Crystal; Symmetry; Case; Functional; Remark; Result; measured
C16H8N2; P-1; -; rVV10; -; computed minimum direct band gap 1.439 eV; -
Ni2In-type CaH2; -; input structure in space group P63/mmc; HSE06; -; "computed minimum direct band gap 3.479 eV; median optical excitation energy 6.628 eV"; -
Mg4Ge3Se5Te2; R3m; -; HSE06; -; computed minimum direct band gap 1.431 eV; -
SnLi2Te3; Imm2; -; HSE06; -; computed minimum direct band gap 1.283 eV; -
Na5AgAs2S8; Pm; +0.75% uniaxial strain along [010]; HSE06; -; computed minimum direct band gap 2.965 eV; -
MgCdCl2; P63/mmc; -; rVV10; -; computed minimum direct band gap 0.902 eV; -
Rb3Na6SbAs2O12; I222; -; mBJ; -; computed minimum direct band gap 5.750 eV; -
In2BaB2O7; Cmcm; at the lattice parameters of BaGa2B2O7; r²SCAN+rVV10; -; computed minimum direct band gap 3.578 eV; -
ZnLiNaTe2; P3m1; under biaxial strain of +3% in the (0001) plane, other dimensions fixed; ωB97X; -; computed minimum direct band gap 5.579 eV; -
Ga2ZnGeO6; R3; -; sX-LDA; -; computed minimum direct band gap 5.061 eV; -
α-CdP2; -; under 1 GPa pressure; PBEsol; -; computed minimum direct band gap 1.697 eV; CdP2 (P43212) at ambient pressure: band gap = 2.02 eV (single crystal, 293 K)
InI3; -; isolated sheet; HSEsol; -; "computed minimum direct band gap 2.897 eV; harmonic mean of the directional hole effective masses 0.607 m_0"; -
stannite Cu2HgSiTe4; I-42m; at 4 GPa; r²SCAN; -; computed minimum direct band gap 0.482 eV; -
C3HBrTe3; P21/c; under 4 GPa pressure; BEEF-vdW; -; computed minimum direct band gap 1.017 eV; -
Sn5Ge3O8; P4mm; -; rev-vdW-DF2; -; computed minimum direct band gap 1.445 eV; -
C10H8N2O2Se; P-1; -; DD-RSH-CAM; -; computed minimum direct band gap 4.377 eV; -
2H-CuYO2; -; under biaxial strain of -4.5% in the (0001) plane, other dimensions fixed; GW (G₀W₀@r²SCAN); -; "computed minimum direct band gap 3.639 eV; median optical excitation energy 7.961 eV"; -
C2H9N4O4As; Cc; under 1.5 GPa pressure; HSE06+D3(BJ); -; computed minimum direct band gap 6.413 eV; -
Cr2Cu2O7; C2/m; -; r²SCAN; doubtful: the gap is so narrow that the bands may be crossed or inverted; computed minimum direct band gap 0.275 eV; -
Al4Au3AgO8; Imm2; -; HSE06; -; computed minimum direct band gap 1.801 eV; -
HfSi5N8; I-4; under biaxial strain of +3% in the (001) plane, other dimensions fixed; HSE06; -; "computed minimum direct band gap 4.466 eV; E_strained − E_unstrained 31.49 meV/atom; ⟨σ∥⟩ (tension positive) 15.55 GPa"; -
Co4As4Te3Se; R3; on the lattice of Ir4As4Te3Se; HSE06; -; "computed minimum direct band gap 1.301 eV; harmonic mean of the directional hole effective masses 0.265 m_0"; -
C22H24S2; P-1; under 3 GPa pressure; r²SCAN+rVV10; -; computed minimum direct band gap 2.551 eV; -
TaHfScO6; P-31c; -1.5% (0001) biaxial strain; ωB97X; -; computed minimum direct band gap 10.69 eV; -